Simulation summary

| Formula | Space group | Case | Functional | Remark | Result | lab value |
|---|---|---|---|---|---|---|
| Sn2Pb3Si3 | Amm2 | - | HSE06 | - | mean density of states in a window of roughly ±0.4 eV centred on E_F 0.118 states/eV per atom | - |
| orthorhombic zirconium tungsten boride (ZrWB₄) | Immm, #71 | - | RPA@PBEsol | doubtful: it includes the strain energy of another functional's geometry | E_f -0.58 eV/atom | - |
| tetragonal Cs₂K₂OI₂ | I4/mmm, #139 | - | r2SCAN | - | average high-frequency dielectric constant 2.868; isotropically averaged refractive index n(λ → ∞) 1.694 | - |
| orthorhombic ordered Hg₀.₅Zn₀.₅Te | Pmc2₁, #26 | - | r2SCAN | - | lowest Γ-point phonon frequency excluding acoustic modes (imaginary reported as negative) 20.34 cm^-1; isotropic average of the lattice thermal conductivity tensor at 300 K 1.423 W m⁻¹ K⁻¹; mean phonon thermal conductivity κ_ph at 300 K, excluding phonon-isotope scattering 1.432 W m⁻¹ K⁻¹ | - |
| wurtzite CdS | - | - | HSE06 | - | calculated E_g^dir 2.180 eV | band gap = 2.42 eV (wurtzite, at Γ) |
| tetragonal Au₅SiSb | P4/mmm, #123 | - | vdW-DF2 | - | E_f 0.09 eV/atom | - |
| trigonal Sr-Mg-Au-Zn compound SrMgAu₂Zn₂ | P3̄m1, #164 | - | r2SCAN+SOC | - | calculated energy gap 0.00 eV | - |
| rhombohedral In₄PNSb₂ | R3m, #160 | - | LDA | - | atomic volume 26.4 Å3/atom | - |
| tetragonal strontium silver gallium nitride (SrAgGaN) | P4/nmm, #129 | lattice fixed to that of SrCuGaN | HISS+SOC | doubtful | mean density of states in a window of roughly ±0.2 eV centred on E_F 0.192 states/eV per atom | - |
| cubic magnesium oxide (MgO) | Fm3̄m, #225 | - | MACE-MPA-0 (machine-learned potential) | - | atomic volume 9.6 Å3/atom | volume = 9.33 Å³/atom (298 K, diffraction) |
| Mg3BN3 | P4/mmm | +3% biaxial strain in the (001) plane | r2SCAN | - | lowest Γ-point phonon frequency excluding acoustic modes (imaginary reported as negative) 153.0 cm^-1 | - |
| monoclinic MgHg₂Be₂ZnS₆ | Cm, #8 | - | PBEsol | - | longitudinal sound velocity v_l (polycrystalline) 4.703 km s⁻¹; transverse sound velocity v_t of the polycrystalline aggregate 2.400 km s⁻¹; Debye temperature from elastic constants 297.1 K | - |
| hexagonal titanium vanadium carbide (TiVC₂) | P6₃/mmc, #194 | - | HSE06 | doubtful: it includes the strain energy of another functional's geometry | E_f -0.74 eV/atom | - |
| BeZnSeTe | R3m | - | r2SCAN+rVV10 | - | E_f -0.59 eV/atom | - |
| hexagonal copper gallium aluminum oxide (Cu₂GaAlO₄) | P6̄m2, #187 | - | r2SCAN | doubtful | κ_L perpendicular to c at 300 K 28.08 W m⁻¹ K⁻¹ | - |
| trigonal Ca-In-Sn compound CaIn₂Sn₂ | P3̄m1, #164 | - | optB88-vdW | - | E_f -0.27 eV/atom | - |